First-principles data

r²SCAN+U predicts that Pt2TiO6 [P42/mnm] (no spin) has a K0 of 256 GPa.
r²SCAN+D4 predicts that (P4NH3S4)(NH3) [P1] has a formation energy of -0.24 eV atom⁻¹.
DFT (r2SCAN) predicts that cubic perovskite CsHgF₃ [No. 221] has a V/N of 19.3 Å^3/atom. Experimentally, it has a volume of 19.09 Å³/atom (diffraction).
r²SCAN+rVV10 predicts that NaNbSe₂ [No. 194] has a density ρ of 5.64 g/cm^3, an energy relative to the most stable decomposition products of -41 meV/atom and a cohesive energy of 4.53 eV atom⁻¹.
DFT (r2SCAN) gives Cs₂Mg(TeO₃)₂ [No. 166] a V/N of 19.0 Å^3/atom.
r²SCAN+U gives Rb₂Ti₃F₁₄ [No. 174] a density ρ of 2.92 g/cm^3 and an energy relative to the most stable decomposition products of 51 meV/atom.
r²SCAN+U gives Co(HF₂)₃ [No. 12] a maximum local moment m_max of 3.18 μ_B, a μ0M of 0.00 T and an energy advantage of parallel spin alignment over the best alternative arrangement of -7 meV per magnetic atom.
DFT (r2SCAN) gives Cs₂AgLuCl₆ [No. 225] a V/N of 30.1 Å^3/atom.
DFT (r2SCAN) gives GdU₄N₅ [No. 11] a modulus of rigidity of 94 GPa and a Young's modulus of 239 GPa.
hybrid DFT (HSE06) predicts that LuOF [P4/nmm] has a computed minimum direct band gap of 6.50 eV.
DFT (r2SCAN) predicts that MnPb8O [P3m1] has a maximum local moment m_max of 3.85 μ_B, a μ0M of 0.00 T, a modulus of the electron spin polarization P(EF) of 0.0 % and an energy advantage of parallel spin alignment over the best alternative arrangement of -107 meV per magnetic atom.
DFT (PBE) predicts that LiNiB [No. 180] has a formation energy of -0.27 eV atom⁻¹.